Calculations on PbSiO3 [No. 221] with DFT-LDA yield a lowest ω_opt(Γ) (< 0 if imaginary) of 142.3 1/cm. With GGA-PBEsol, we obtain for Ir2Ru [No. 63] (on the lattice of RuCu2) a D(E) averaged from about 0.4 eV below to about 0.4 eV above EF of 0.840 states/eV per atom, a direction-averaged Drude plasma frequency of 9.119 eV and a bulk resistivity × MFP, directional mean of 4.252 10⁻¹⁶ Ω m². Calculations on Pt3CuCa2 [No. 166] with r²SCAN yield a bulk elastic modulus of 129 GPa. With PET-OMAD-S (machine-learned potential), we obtain for Sn2O3 [No. 14] (-0.75% biaxial strain in the (001) plane) a volume per atom of 13.8 Å3/atom. With r2SCAN+SOC, we obtain for PbSi7 [No. 156] a D(E) averaged from about 0.2 eV below to about 0.2 eV above EF of 0.139 states/eV per atom. With HSE03, we obtain for MoP [P-6m2] (+3% biaxial strain in the (11-20) plane) a volume per atom of 14.7 Å3/atom. Experiment gives unstrained MoP (P-6m2) a volume of 14.35 Å³/atom (diffraction). With TASK, we obtain for Al2InSc2N5 [No. 12] a calculated band gap of 2.69 eV. Calculations on TaNb2MoC4 [No. 25] with HSE yield a calculated band gap of 0.00 eV. Calculations on rock-salt TiN [No. 225] with PBEsol+SOC yield a D(E) averaged from about 0.4 eV below to about 0.4 eV above EF of 0.405 states/eV per atom. Calculations on Hg2Au2Ba3As4 [No. 164] with MACE-MPA-0 (machine-learned potential) yield a lowest ω_opt(Γ) (< 0 if imaginary) of 25.86 1/cm. Calculations on Al4PdSi [No. 123] with HSE yield a calculated band gap of 0.00 eV. With r2SCAN+SOC, we obtain for Heusler InPd2Mg a D(E) averaged from about 0.2 eV below to about 0.2 eV above EF of 0.362 states/eV per atom.